Simulation summary

copper lead titanium oxide Cu2PbTiO4 (I-4m2, no. 119) / GGA-PBEsol (remark: doubtful) / DOS within ~0.2 eV of E_F: 0.307 states/eV per atom
hafnium cobalt nickel silicide HfCoNiSi2 (I-4m2, no. 119), +0.75% (100) biaxial strain / GGA-PBE / DOS within ~0.2 eV of E_F: 0.543 states/eV per atom / spin polarization near E_F: 9.73 % / maximum site-projected spin moment: 0.550 Bohr magnetons
TaWS2Se2 (P3m1, no. 156), at 6 gigapascals / DFT-LDA / DOS within ~0.2 eV of E_F: 0.430 states/eV per atom
Ag-In-Cu-Sn compound AgInCuSn (Pm, no. 6) / SCAN / DOS within ~0.2 eV of E_F: 0.340 states/eV per atom
SnS2 (P63/mmc) / LDA (VWN) (remark: doubtful) / DOS within ~0.2 eV of E_F: 0.207 states/eV per atom
CoSe (cobalt(II) selenide) (P6_3/mmc, no. 194), at 2 gigapascals / PW91 / DOS within ~0.2 eV of E_F: 0.885 states/eV per atom / Fermi-surface average of v_F: 3.259 10⁵ m/s
AuAgCd2Pb2 (F222) / AM05 (remark: doubtful) / DOS within ~0.2 eV of E_F: 0.362 states/eV per atom
Pb2SbVO6 (Pmm2) / LAK / DOS within ~0.2 eV of E_F: 0.139 states/eV per atom / spin polarization near E_F: 40.41 % / maximum site-projected spin moment: 0.978 Bohr magnetons
tantalum niobium carbide TaNbC2 (R-3m, no. 166), +3% (0001) biaxial strain / PW91 / DOS within ~0.2 eV of E_F: 0.367 states/eV per atom / Fermi-surface average of v_F: 6.888 10⁵ m/s / energy relative to the unstrained structure: 36.09 meV/atom / average in-plane normal stress (+ tensile, − compressive): 16.25 GPa
PtPdSi (I-4m2) / revPBE / DOS within ~0.2 eV of E_F: 0.423 states/eV per atom / Fermi-surface average of v_F: 6.890 10⁵ m/s
calcium silver scandium nitride CaAgScN2 (R3m, no. 160), cell parameters taken from CaTlScN2 / GGA-PBEsol / DOS within ~0.2 eV of E_F: 0.626 states/eV per atom
Zr2TiSSe5 (Cm), +1% uniaxial strain along [010] / DFT-LDA / DOS within ~0.2 eV of E_F: 0.119 states/eV per atom
Ir-Al compound IrAl2 (P4/mmm, no. 123), +1% uniaxial deformation along [110] / GGA-PBEsol / DOS within ~0.2 eV of E_F: 0.327 states/eV per atom / Fermi-surface average of v_F: 8.355 10⁵ m/s / energy relative to the unstrained structure: 0.545 meV/atom / longitudinal stress in uniaxial tension (+) or compression (−): 1.073 GPa
Ga2Se2Te (R3m) / r2SCAN+D3(BJ) / DOS within ~0.2 eV of E_F: 0.259 states/eV per atom
W-Ir-Pt compound W2IrPt (Pmm2, no. 25), -0.75% (100) biaxial strain / WC / DOS within ~0.2 eV of E_F: 0.492 states/eV per atom / Fermi-surface average of v_F: 5.159 10⁵ m/s
C15 lanthanum dialuminide / DFT-LDA / DOS within ~0.2 eV of E_F: 0.647 states/eV per atom
vanadium niobium oxide VNbO4 (Cmmm, no. 65), -1% uniaxial deformation along [100] / GGA-PBEsol / DOS within ~0.2 eV of E_F: 0.601 states/eV per atom / spin polarization near E_F: 84.04 % / maximum site-projected spin moment: 1.500 Bohr magnetons / energy relative to the unstrained structure: 1.830 meV/atom / longitudinal stress in uniaxial tension (+) or compression (−): -4.599 GPa
TaAl (P4/mmm) / GGA-PBE / DOS within ~0.2 eV of E_F: 0.370 states/eV per atom / energy per atom referenced to the CuPt-type structure: -155.6 meV/atom
lanthanum nickel silicide LaNi2Si (R-3m, no. 166) / DFT-LDA / DOS within ~0.2 eV of E_F: 0.701 states/eV per atom / Fermi-surface average of v_F: 4.256 10⁵ m/s
rock-salt VN (Fm-3m) / revPBE / DOS within ~0.2 eV of E_F: 0.877 states/eV per atom / Fermi-surface average of v_F: 4.160 10⁵ m/s
V2GaN MAX phase, -1% uniaxial deformation along [0001] / GGA-PBE / DOS within ~0.2 eV of E_F: 0.763 states/eV per atom / energy relative to the unstrained structure: 0.685 meV/atom / longitudinal stress in uniaxial tension (+) or compression (−): -1.980 GPa
Lu2MoN2O2 (P-6m2, no. 187), at 2.5 gigapascals / PW91 / DOS within ~0.2 eV of E_F: 0.277 states/eV per atom
Heusler NbRu2Al, at 4.5 gigapascals / GGA-PBEsol / DOS within ~0.2 eV of E_F: 0.083 states/eV per atom / Drude ħω_p (rms average over x, y and z): 1.673 eV / orientationally averaged ρλ figure of merit: 77.96 10⁻¹⁶ Ω m²
ZrHf2NbN4 (Cmmm) / GGA-PBEsol / DOS within ~0.2 eV of E_F: 0.361 states/eV per atom
WMoP3Bi (Cm, no. 8) / r²SCAN / DOS within ~0.2 eV of E_F: 0.167 states/eV per atom
Rb2InCuCl6 (Fm-3m), -1.2% biaxial strain in the (001) plane / GGA-PBEsol / DOS within ~0.2 eV of E_F: 0.113 states/eV per atom / energy relative to the unstrained structure: 0.934 meV/atom / average in-plane normal stress (+ tensile, − compressive): -0.568 GPa
GeSn7 (P-43m), -0.8% uniaxial strain along [110] / SCAN / DOS within ~0.2 eV of E_F: 0.078 states/eV per atom / energy relative to the unstrained structure: 0.401 meV/atom / longitudinal stress in uniaxial tension (+) or compression (−): -0.499 GPa
rock-salt AlSb (Fm-3m) / GGA-PBE / DOS within ~0.2 eV of E_F: 0.585 states/eV per atom / Fermi-surface average of v_F: 8.764 10⁵ m/s / ΔE relative to the ZB phase: 215.8 meV/atom
Ni-Cu-Al compound NiCu4Al2 (R3m, no. 160) / GGA-PBE / DOS within ~0.2 eV of E_F: 0.394 states/eV per atom
NdFeO3 (neodymium orthoferrite) (Pm-3m, no. 221), at 15 gigapascals / GGA-PBEsol (remark: not the ground state) / DOS within ~0.2 eV of E_F: 1.677 states/eV per atom / spin polarization near E_F: 56.40 % / maximum site-projected spin moment: 2.988 Bohr magnetons [experiment: NdFeO3 (Pnma) at ambient pressure: ordered moment = 4.57 μB (for Fe, 43 K, neutron powder diffraction)]
zirconium tantalum germanide ZrTaGe2 (Pmm2, no. 25), -0.8% uniaxial deformation along [010] / GGA-PBE / DOS within ~0.2 eV of E_F: 0.492 states/eV per atom / energy relative to the unstrained structure: 0.597 meV/atom / longitudinal stress in uniaxial tension (+) or compression (−): -1.431 GPa
vanadium molybdenum selenide VMoSe4 (P-6m2, no. 187), cell parameters taken from NbMoSe4 / r2SCAN+rVV10 / DOS within ~0.2 eV of E_F: 0.097 states/eV per atom / spin polarization near E_F: 1.07 % / maximum site-projected spin moment: 1.149 Bohr magnetons